compound	symmetry	method	V/N [A^3/atom]	lab value
Sn3Co	Cmmm, no. 65	r2SCAN	22.2	-
ordered CdTe0.75Se0.25	I-42m, no. 121	r2SCAN	33.6	-
Al2Zn2S5	I-4m2, no. 119	r2SCAN	21.4	-
BeV2O6	P-1	r²SCAN+U	15.7	-
Ti9GeS16	P-3m1, no. 164	r2SCAN	18.6	-
MgK2O2	Ibam, no. 72	HSE06	17.0	-
ThCaB4C4	P4/mnc, no. 128	r2SCAN	10.9	-
Lu4Sr3O9	R32, no. 155	r2SCAN	15.3	-
Ti3AlNdPb3O12	Cm, no. 8	r2SCAN	12.8	-
vaterite-type SmBO3	C2/c, no. 15	r2SCAN	11.6	SmBO3 (P1): volume = 11.80 Å³/atom (diffraction)
AlPt5Si	P4/mmm, no. 123	PBEsol	14.9	-
PdSr2O3	Immm, no. 71	r²SCAN+rVV10	14.9	volume = 15.05 Å³/atom (diffraction)
Ta3Ti9NaC8O6	P31m, no. 157	r2SCAN	11.9	-
Sn2Mn6B	P-62m, no. 189	r2SCAN	14.9	-
Nb8InBa8K7S32	P1, no. 1	HSEsol	28.5	-
BiO2	C2/c	HSE06	14.9	volume = 13.98 Å³/atom (diffraction)